First-principles data

formula  symmetry  system  functional  remark  result  experiment
tetragonal Cd3Cl4HgTl4  #121  (001) in-plane biaxial strain of +2.4%  r2SCAN meta-GGA  -  a-axis lattice constant 6.314 Å; c lattice constant 18.38 Å; calculated density 6.786 g/cm3; average nearest-neighbor distance ⟨d_NN⟩ 3.049 Å; minimum first-shell distance around Hg 3.157 Å; longest Hg bond length in the first coordination shell 3.157 Å  -
MnTiF6  R-3  -  r2SCAN meta-GGA  -  lowest Γ-point phonon frequency excluding acoustic modes (imaginary reported as negative) 92.12 1/cm  -
Zn2Ga3AlO8  R-3m  +3% biaxial strain in the (0001) plane  GGA-PBEsol  without LO-TO splitting  highest Γ-point phonon frequency 662 1/cm  -
rhombohedral Nb3RuTi  #160  -  HSE06 hybrid DFT  -  B_0 198 GPa  -
AuIrO2  P63/mmc  -  GGA-PBEsol  -  formation enthalpy -0.31 eV per atom  -
trigonal P2Zn  #164  -  r2SCAN+rVV10  -  cell volume per atom 15.6 Å³/atom  P2Zn (P41212): volume 19.99 Å³/atom (diffraction)
hexagonal CdMg5O6  #187  at the lattice parameters of Mg5ZnO6  HSE06 hybrid DFT  -  calculated energy gap 3.39 eV  -
cubic Cu2NiZn  #225  -  PET-OMat-S (machine-learned potential)  without LO-TO splitting  highest Γ-point phonon frequency 236 1/cm  -
cubic Ag3NaSe4Sn  #215  -  SCAN  -  calculated smallest valence-to-conduction band gap at the same k-point 0.509 eV  -
monoclinic ordered In1.5Al0.5Se3  #8  -  rVV10  without LO-TO splitting  highest Γ-point phonon frequency 407 1/cm  -
FeAl  Imma  +2% biaxial strain in the (001) plane  GGA-PBEsol  -  cell volume per atom 12.5 Å³/atom  unstrained FeAl (Pm-3m): volume 12.32 Å³/atom (diffraction)
orthorhombic AsBi3Nb2Ta2  #25  -  PET-OMat-S (machine-learned potential)  -  lowest Γ-point phonon frequency excluding acoustic modes (imaginary reported as negative) 39.07 1/cm  -
MgRuIrAl  F-43m  -  GGA-PBEsol  without LO-TO splitting  highest Γ-point phonon frequency 357 1/cm  -
Ta4Au  I4/m  +2% biaxial strain in the (110) plane, other dimensions held  EAM (force field)  doubtful: it relaxed to a cell whose proportions differ from the given one's by over 8%  elastic strain energy 15.95 meV/atom; direction-averaged in-plane stress σ_ip (positive for tension) 6.763 GPa  -
tetragonal Ag2BO4Sc  #82  -  r2SCAN+D3(BJ)  -  calculated energy gap 1.29 eV  -
In5Ga2P7  I-4m2  on the lattice of In5Ga2As7  PET-OMAD-S (machine-learned potential)  -  lowest Γ-point phonon frequency excluding acoustic modes (imaginary reported as negative) 42.17 1/cm  -
rhombohedral OZr3  #167  -  GGA-PBEsol  -  cell volume per atom 17.4 Å³/atom  volume 17.83 Å³/atom (diffraction)
hexagonal Al2Pd3Y  #191  -  WC  -  electronic DOS in a window of about ±0.2 eV centered on the Fermi energy 0.492 states/eV per atom  -
trigonal In7Sb2  #162  -  vdW-DF-C09  -  cell volume per atom 27.0 Å³/atom  -
tetragonal CdCo2NNi  #123  -  GGA-PBEsol  -  lowest Γ-point phonon frequency excluding acoustic modes (imaginary reported as negative) 147.2 1/cm  -
rhombohedral Cd5S2SeTe2  #160  -  AK13  -  calculated smallest valence-to-conduction band gap at the same k-point 1.419 eV  -
monoclinic S8SnTi2Zr  #10  (001) in-plane biaxial strain of +0.75%  r2SCAN+D3(BJ)  -  a-axis lattice constant 6.192 Å; lattice parameter b 3.572 Å; c lattice constant 11.58 Å; calculated density 3.645 g/cm3; average nearest-neighbor distance ⟨d_NN⟩ 2.496 Å; minimum first-shell distance around Zr 2.539 Å  -
Na3VO4  P-43m  -  GGA-PBEsol  -  lowest Γ-point phonon frequency excluding acoustic modes (imaginary reported as negative) 121.2 1/cm; average high-frequency dielectric constant 2.682; average lattice thermal conductivity at 300 K 5.933 W m⁻¹ K⁻¹; isotopically pure lattice thermal conductivity κ_pure at 300 K, averaged over x, y and z 5.939 W m⁻¹ K⁻¹; static refractive index n(0) averaged over directions 1.638; refractive index difference n_e − n_o 0.000  -
MgSnHg2S4  Cm  -  HSE06 hybrid DFT  -  formation enthalpy -0.53 eV per atom  -
rhombohedral BaHfSb2  #166  -  r2SCAN meta-GGA  -  cell volume per atom 32.3 Å³/atom  -
Sc2FeRuIn2  Amm2  +2.4% uniaxial strain along [100]  N12-SX  -  calculated smallest valence-to-conduction band gap at the same k-point 0.882 eV  -
cubic AsPtZn  #216  -  AM05  without LO-TO splitting  highest Γ-point phonon frequency 165 1/cm  -
alpha-Bi2O5Se  #39  -  r2SCAN+D3(BJ)  -  longest O bond length in the first coordination shell 2.441 Å  -
MgCdSn2P4  I-4  -  HSE06 hybrid DFT  -  cell volume per atom 25.2 Å³/atom  -
tetragonal GaKMg2O4  #121  -  GGA-PBEsol  -  average electron effective mass 0.33 m₀  -
monoclinic Ge2PbTe3  #8  (001) in-plane biaxial strain of +2%  GGA-PBEsol  without LO-TO splitting  highest Γ-point phonon frequency 139 1/cm  -
tetragonal Ge2LaPdZn  #119  (110) in-plane biaxial strain of -2%  HSE06 hybrid DFT  -  electronic DOS in a window of about ±0.2 eV centered on the Fermi energy 0.191 states/eV per atom; elastic strain energy 8.608 meV/atom; direction-averaged in-plane stress σ_ip (positive for tension) -3.547 GPa  -